compound, symmetry, system, functional, remark, result, experiment
α-PbO2-type O₂Sn, -, -, GGA-PBEsol, -, cell volume per atom 12.0 Å³/atom, O2Sn (P42/mnm): volume = 11.92 Å³/atom (diffraction)
Mn5Ga2Ge, I-4m2, -, r2SCAN meta-GGA, not the ground state, electronic DOS in a window of about ±0.4 eV centered on the Fermi energy 0.684 states/eV per atom; maximum atom-resolved spin moment 3.862 μB, -
Pt₃Rh, #129, -, GGA-PBEsol, -, density ρ 19.51 g/cm^3; average nearest-neighbor distance ⟨dNN⟩ 2.710 Å; a-axis length 2.737 Å; unit-cell edge length c 15.63 Å; mean Rh-site bond distance (CN = 12) 2.701 Å, -
ZrNiAs, Cmcm, -1.6% biaxial strain in the (001) plane, r²SCAN+D3(BJ), -, maximum distance from As to its first-shell neighbors 2.204 Å; (001) out-of-plane strain 2.346 %, -
K2Ge2Br4ICl, Pm, -, r2SCAN meta-GGA, doubtful, average electron effective mass 0.37 m0, -
BaTi2AlO6, Cm, -2% uniaxial strain along [001], r2SCAN meta-GGA, -, a-axis length 9.132 Å; lattice constant b 5.649 Å; unit-cell edge length c 5.205 Å; density ρ 5.345 g/cm^3; average nearest-neighbor distance ⟨dNN⟩ 1.966 Å; shortest Ba nearest-neighbour distance 2.414 Å, -
In₄Se₃, #58, -, r2SCAN meta-GGA, -, cell volume per atom 28.6 Å³/atom, -
Br₂MoO, #12, -, r²SCAN+rVV10, -, a-axis length 13.85 Å; lattice constant b 3.767 Å; unit-cell edge length c 6.821 Å; density ρ 5.262 g/cm^3; average nearest-neighbor distance ⟨dNN⟩ 2.234 Å; lattice angle β of the conventional cell 105.4 deg, -